1. ZnAl2Se4 [I-4]: DD-r2SCANH with spin-orbit coupling calculated band gap 3.80 eV; vs measured: band gap = 3.52 eV (at 13 K, by optical spectroscopy, on a single crystal)
2. Y3Rh2Cu [P-3m1]: r2SCAN meta-GGA volume 20.2 Å³ per atom
3. monoclinic YSbSe$_3$ [No. 11]: HSE06 hybrid DFT calculated least direct gap 1.76 eV
4. orthorhombic RhTbSb [No. 62]: r2SCAN meta-GGA bulk modulus 121 GPa
5. rock-salt cadmium(II) sulfide [No. 225]: Boltzmann transport at a constant relaxation time (r2SCAN's bands fitted to HSE06's, with spin-orbit coupling) peak power factor with electrons at 600 K for 10 fs 18.1 μW/(cm K²), peak power factor with electrons at 600 K for 10 fs along the best axis 18.1 μW/(cm K²), peak power factor with holes at 600 K for 10 fs 234.0 μW/(cm K²), peak power factor with holes at 600 K for 10 fs along the best axis 234.0 μW/(cm K²), conductivity mass with 10²¹ holes per cm³ at 600 K 0.49 mₑ, Seebeck coefficient with 10²¹ holes per cm³ at 600 K from the bands alone 202.3 μV/K
6. KCuZrSe3 [Cmcm]: HSE06 hybrid DFT calculated band gap 1.02 eV; vs measured: band gap = 0.9 eV (powder, diffuse reflectance)
7. rhombohedral AlZnPS [No. 160]: DD-RSH-CAM with spin-orbit coupling calculated band gap 3.31 eV
8. orthorhombic Ga$_3$CuP$_2$Se$_2$ [No. 42], (113) face: r2SCAN meta-GGA surface energy 0.74 J/m²
9. K3DyNb2O8 [P-3m1]: PBEsol, harmonic lowest optical phonon at Γ (negative if imaginary) by PBEsol -32 cm⁻¹, highest phonon at Γ without the LO shift by PBEsol 886 cm⁻¹, lowest phonon among the waves that double the cell (negative if imaginary) by PBEsol -60 cm⁻¹, most imaginary phonon (negative, or 0 if there is none) by PBEsol -60 cm⁻¹, top of the phonon spectrum by PBEsol 913 cm⁻¹
10. monoclinic V$_2$Mg$_2$CuO$_8$ [No. 14]: Boltzmann equation in r2SCAN+U (remark: without scattering by spins) ratio of the lattice thermal conductivity in r2SCAN+U at 300 K in the best direction to that in the worst 1.32, lattice thermal conductivity in r2SCAN+U at 300 K in the worst direction 5.45 W/(m K), mean lattice thermal conductivity at 300 K by the Boltzmann equation in r2SCAN+U 6.58 W/(m K)
11. Heusler Co2FeSn [Fm-3m], (331) surface: r2SCAN meta-GGA work function 4.29 eV
12. orthorhombic SnTl$_2$O$_3$ [No. 62]: r2SCAN meta-GGA lattice thermal conductivity in its best direction at 300 K by the Boltzmann equation in r2SCAN 3.22 W/(m K)
13. tetragonal BiCaBa [No. 139]: r2SCAN+rVV10 shear modulus 21 GPa, Young's modulus 52 GPa
14. YAsP4 [P21/m], (120) surface: r2SCAN meta-GGA surface energy 0.79 J/m²
15. CuIn3P2Te2 [P-4m2]: r2SCAN meta-GGA electron-phonon coupling λ with 0.1 holes per atom in r2SCAN 0.25, logarithmic mean energy of the phonons that couple with 0.1 holes per atom in r2SCAN 8.5 meV, superconducting temperature by anisotropic theory with 0.1 holes per atom in r2SCAN 0.0 K, superconducting temperature with 0.1 holes per atom in r2SCAN 0.0 K
16. t-zirconium oxide: r2SCAN meta-GGA lattice thermal conductivity in its best direction at 300 K by the Boltzmann equation in r2SCAN 6.00 W/(m K)